| Crystal | Symmetry | Case | Method | Remark | Result | experiment |
|---|---|---|---|---|---|---|
| Y2ScInN4 (yttrium scandium indium nitride) | P4/mmm, No. 123 | +3% equibiaxial strain in (001) | DFT (PBEsol) | - | mean atomic volume 13.8 Å³/atom | - |
| Bi2TaNbO8 (bismuth tantalum niobium oxide) | P2, No. 3 | - | HSEsol+SOC | - | calculated E_g 3.07 eV | - |
| Sc2In2AlN5 | R3m | - | HSE06 hybrid DFT | - | cell parameter a 3.171 angstrom; lattice constant c 38.47 angstrom; mass per unit volume 6.194 g/cm3; avg. NN distance r_NN 2.210 angstrom | - |
| ordered W0.5Mo0.5Rh3 | P-6m2, No. 187 | - | DFT (PBEsol) | - | room-temperature resistivity 18.7 μΩ-cm | - |
| aluminum (Al) | R-3m, No. 166 | - | DFT (PBEsol) | doubtful: two programs disagree under PBEsol | mean atomic volume 23.2 Å³/atom | Al (Fm-3m): volume = 16.41 Å³/atom (diffraction) |
| CdMg2S2Se | R3m | at 2 GPa | HSE06 hybrid DFT | - | lowest q = 0 optical phonon frequency ν_opt (minus sign if imaginary) 44.51 cm^-1 | - |
| intermetallic CoRh2Pt | I-4m2, No. 119 | in the RuRh2Pt lattice | TPSS | - | density of states within about 0.2 eV of the Fermi energy 1.411 states/eV per atom; average v_F 2.957 10⁵ m/s; spin polarisation near the Fermi level -17.07 %; maximum local spin moment 1.948 μ_B | - |
| intermetallic VPd3 | R-3m, No. 166 | - | r2SCAN meta-GGA | - | density of states within about 0.4 eV of the Fermi energy 0.933 states/eV per atom; spin polarisation near the Fermi level 53.67 %; maximum local spin moment 1.762 μ_B | - |
| NiPSe | P3m1, No. 156 | - | HSE06 hybrid DFT | - | density of states within about 0.2 eV of the Fermi energy 0.293 states/eV per atom; average v_F 8.283 10⁵ m/s | - |
| aluminum arsenide (AlAs) | - | at 4.5 GPa | PBE0@PBE | - | calculated min. direct gap 3.935 eV | AlAs (zincblende, F-43m) at ambient pressure: smallest direct gap = 3.03 eV (300 K, excitonic gap, photoluminescence) |
| intermetallic MgTiRhGa | F-43m, No. 216 | - | DD-r²SCANH | - | calculated E_g 1.07 eV | - |
| NbWIr6 | P-6m2 | - | PET-OMat-S (machine-learned potential) | without LO-TO splitting | maximum zone-center phonon frequency (no LO-TO splitting) 215 cm^-1 | - |